Calculated properties

## gallium(III) phosphide, (001) biaxial strain, ε_∥ = +1.6%, ε_⊥ = 0
HSE06@PBE results
theoretical smallest direct gap: 2.442 eV
measured: unstrained GaP (zincblende, F-43m): smallest direct gap = 2.8 eV (Γ15v to Γ1c)

## Cl6 Fe1 Mg2 (Fm-3m, #225)
r2SCAN meta-GGA results
volume: 22 Å³ per atom

## H8 Lu3 Ti1 (Pm-3m, #221)
DFT (PBE) results
bulk modulus: 100 GPa

## germanium carbide (R-3m, #166), +3% uniaxial deformation along [1-100]
DFT (PBEsol) results
remark: without LO-TO splitting
top optical phonon: 949 cm⁻¹

## ordered Mg0.5Zn0.5Se (P3m1, #156)
DFT-LDA results
energy of formation: -0.9 eV per atom

## B32 LiGa
DFT (PBEsol) results
remark: without LO-TO splitting
top optical phonon: 366 cm⁻¹

## sodium yttrium sulfide (R-3m, #166)
HSE06@PBE results
theoretical band gap: 3.3 eV
measured: NaYS2 (R-3m): optical gap = 4.01 eV (at room temperature, from photoluminescence excitation spectra, on an Eu-doped single crystal)

## Au4 Sc1 (I4/m, #87)
vdW-DF-C09 results
density of states within about 0.2 eV of the Fermi level: 0.282 states/eV per atom

## zinc silicon nitride (P3m1, #156), -1% isotropic strain within the (0001) plane
DFT (PBEsol) results
mean electron mass: 0.24 electron masses

## L21 TiCu2In
DFT-LDA results
density of states within about 0.2 eV of the Fermi level: 0.473 states/eV per atom
mean Fermi velocity: 4.468 10⁵ m/s
shear modulus (Hill average): 55.15 GPa
Young's modulus (Hill average): 147.3 GPa
elastic constant C11: 180.9 GPa
elastic constant C12: 133.8 GPa

## Au5 Pd1 (R32, #155)
optB86b-vdW results
theoretical band gap: 0.0 eV

## α-titanium, +1.5% isotropic strain within the (0001) plane
MEAM (force field) results
volume: 18 Å³ per atom
measured: unstrained Ti (P63/mmc): volume = 17.66 Å³/atom (diffraction)

## NaCl-type yttrium monosulfide
LDA (VWN) results
theoretical band gap: 0.0 eV
measured: band gap = 0 eV (a metal, no gap)

## C4 Ta3 Zr1 (Pmmm, #47)
DFT (PBEsol) results
density of states within about 0.2 eV of the Fermi level: 0.319 states/eV per atom
shear modulus (Hill average): 222.3 GPa
Young's modulus (Hill average): 540.5 GPa
Poisson's ratio (Hill average): 0.215
longitudinal speed of sound in a polycrystal: 7.007 km/s
transverse speed of sound in a polycrystal: 4.220 km/s

## rutile germania (P4_2/mnm, #136), -1.5% isotropic strain within the (001) plane
PW91 results
theoretical smallest direct gap: 1.699 eV
measured: unstrained GeO2 (rutile, P42/mnm): band gap = 4.68 eV (10 K, optical absorption)

## Sr1 Zn5 (P6/mmm, #191)
r2SCAN meta-GGA results
resistivity times mean free path, ρλ (along c): 11.07 10⁻¹⁶ Ω m²